First-principles data

Q: What does DFT-PBEsol give for NaLaNiWO₆ (P2₁/m)?
A: The calculated widest band gap in the vicinity of the Fermi level is 0.974 eV and the calculated highest occupied to lowest unoccupied eigenvalue gap is 0.974 eV.

Task: estimate the r2SCAN+rVV10 result for Ga substituting for Si (site 4 of 7) in SnGe2Si7 (Imm2) (1 in 35).
Answer: calculated widest band gap in the vicinity of the Fermi level 0.285 eV and calculated highest occupied to lowest unoccupied eigenvalue gap 0.000 eV

Q: What does hybrid DFT (HSE06) give for Rb substituting for K (site 1 of 2) in K2ScTlCl6 (R3) (1 in 8)?
A: The calculated widest band gap in the vicinity of the Fermi level is 4.737 eV and the calculated highest occupied to lowest unoccupied eigenvalue gap is 4.737 eV.

Task: estimate the PBE0 result for scheelite strontium tungsten oxide (I4₁/a).
Answer: calculated widest band gap in the vicinity of the Fermi level 6.798 eV and calculated highest occupied to lowest unoccupied eigenvalue gap 6.798 eV

Task: estimate the DFT (r2SCAN) result for an antimony-for-magnesium substitution (SbMg) (4-fold site) in ordered inverse spinel dimagnesium titanate (1 in every 8 substituted).
Answer: calculated widest band gap in the vicinity of the Fermi level 1.450 eV and calculated highest occupied to lowest unoccupied eigenvalue gap 0.449 eV

Task: estimate the hybrid DFT (HSE06) result for Cu6TaVTe8 (P-4m2).
Answer: calculated widest band gap in the vicinity of the Fermi level 1.361 eV and calculated highest occupied to lowest unoccupied eigenvalue gap 1.361 eV

Task: estimate the HSE12s result for an indium-for-thallium substitution (InTl) in Tl₂ZrF₆ (P3̄m1) (1 in every 6 substituted).
Answer: calculated widest band gap in the vicinity of the Fermi level 4.612 eV and calculated highest occupied to lowest unoccupied eigenvalue gap 4.612 eV

Q: What does hybrid DFT (HSE06) give for an antimony-for-arsenic substitution (SbAs) (site 2 of 6) in In₇PAs₆ (P1) (1 in every 12 substituted)?
A: The calculated widest band gap in the vicinity of the Fermi level is 0.445 eV and the calculated highest occupied to lowest unoccupied eigenvalue gap is 0.445 eV.

Task: estimate the hybrid DFT (HSE06) result for HfW₂O₈ (hafnium tungstate) (P3̄m1).
Answer: calculated widest band gap in the vicinity of the Fermi level 5.239 eV and calculated highest occupied to lowest unoccupied eigenvalue gap 5.239 eV

Task: estimate the DFT (r2SCAN) result for a gallium-for-mercury substitution (GaHg) (site 1 of 2) in Cd₂HgTe₃ (Cm) (1 in every 6 substituted).
Answer: calculated widest band gap in the vicinity of the Fermi level 0.514 eV and calculated highest occupied to lowest unoccupied eigenvalue gap 0.000 eV

Q: What does DFT (r2SCAN) give for a cobalt-for-magnesium substitution (CoMg) in antifluorite magnesium methanide (1 in every 32 substituted)?
A: The calculated widest band gap in the vicinity of the Fermi level is 0.804 eV and the calculated highest occupied to lowest unoccupied eigenvalue gap is 0.804 eV.

In the lab, undoped GeO2 (rutile, P42/mnm) shows a band gap of 4.68 eV.
Task: estimate the DFT (r2SCAN) result for a tantalum-for-germanium substitution (TaGe) in rutile germanium oxide (P4₂/mnm) (1 in every 16 substituted).
Answer: calculated widest band gap in the vicinity of the Fermi level 2.464 eV and calculated highest occupied to lowest unoccupied eigenvalue gap 0.000 eV

Task: estimate the DFT-PBEsol result for a neutral magnesium monovacancy (VMg) in Mg₂FeH₆ (dimagnesium iron hexahydride) (Fm3̄m) (36 atoms/cell).
Answer: calculated widest band gap in the vicinity of the Fermi level 1.487 eV and calculated highest occupied to lowest unoccupied eigenvalue gap 0.000 eV

Task: estimate the DFT-PBEsol result for a neutral silver antisite on the copper site (AgCu) in FrAg₂CuSe₂ (C2/m) (24 atoms/cell).
Answer: calculated widest band gap in the vicinity of the Fermi level 1.618 eV and calculated highest occupied to lowest unoccupied eigenvalue gap 1.618 eV

Task: estimate the HSEsol result for Al₄CO₄ (aluminium tetraoxycarbide) (Cmc2₁).
Answer: calculated widest band gap in the vicinity of the Fermi level 5.129 eV and calculated highest occupied to lowest unoccupied eigenvalue gap 5.129 eV

Q: What does DD-r2SCANH give for a bismuth-for-vanadium substitution (Bi_V) in ilmenite-type CuVO₃ (R3̄) (1 in every 8 substituted)?
A: The calculated widest band gap in the vicinity of the Fermi level is 0.267 eV, the calculated highest occupied to lowest unoccupied eigenvalue gap is 0.000 eV, the total spin moment per cell is 2 μ_B and the maximum site-projected spin moment is 0.460 μ_B.

Experiment gives Si0.4Ge0.6 (alloy, amorphous) an optical gap of 1.53 eV (film, hydrogenated (about 10 at.% H), E04 gap (absorption 10^4 cm-1), photothermal deflection spectroscopy).
Task: estimate the DFT (r2SCAN) result for neutral hydrogen at an interstitial site (Hᵢ) in Ge₃Si₂ (I4₁/amd) (30 atoms/cell).
Answer: calculated widest band gap in the vicinity of the Fermi level 0.264 eV and calculated highest occupied to lowest unoccupied eigenvalue gap 0.000 eV

Q: What does GW (G₀W₀@HSE06) give for a neutral selenium monovacancy (VSe) (site 3 of 3) in Cd₃ZnSSe₃ (Pm) (32 atoms/cell)?
A: The calculated widest band gap in the vicinity of the Fermi level is 2.664 eV and the calculated highest occupied to lowest unoccupied eigenvalue gap is 2.664 eV.

Q: What does hybrid DFT (HSE06) give for HfSnO₄ (Pmmm)?
A: The calculated widest band gap in the vicinity of the Fermi level is 3.788 eV and the calculated highest occupied to lowest unoccupied eigenvalue gap is 3.788 eV.

When BAs (F-43m) is measured, the band gap is 1.83 eV (zincblende, single crystal, UV-Vis transmission).
Q: What does WC give for cubic BAs (F-43m)?
A: The calculated widest band gap in the vicinity of the Fermi level is 1.091 eV and the calculated highest occupied to lowest unoccupied eigenvalue gap is 1.091 eV.

Q: What does DFT-PBEsol give for a sulfur-for-chlorine substitution (SCl) (2-fold site) in KMnCl₃ (potassium manganese trichloride) (I4/mcm) (1 in every 24 substituted)?
A: The calculated widest band gap in the vicinity of the Fermi level is 1.117 eV and the calculated highest occupied to lowest unoccupied eigenvalue gap is 0.409 eV.

Task: estimate the HISS result for a neutral Ti-on-Ca antisite in CaPbTi2O6 (Amm2) (40-atom cell) (remark: doubtful: the moment doesn't fit the electron count, so bands are partly filled on this k-mesh).
Answer: calculated widest band gap in the vicinity of the Fermi level 3.097 eV, calculated highest occupied to lowest unoccupied eigenvalue gap 0.000 eV, total spin moment per cell 1 μ_B and maximum site-projected spin moment 0.801 μ_B

Task: estimate the HISS+SOC result for a neutral Pb vacancy (next to 3 S and 3 Se) in MgPb2S2Se (P3m1) (24-atom cell).
Answer: calculated widest band gap in the vicinity of the Fermi level 0.875 eV and calculated highest occupied to lowest unoccupied eigenvalue gap 0.667 eV

Task: estimate the hybrid DFT (HSE06) result for stannite Cu₂CdSiTe₄ (I4̄2m).
Answer: calculated widest band gap in the vicinity of the Fermi level 1.322 eV and calculated highest occupied to lowest unoccupied eigenvalue gap 1.322 eV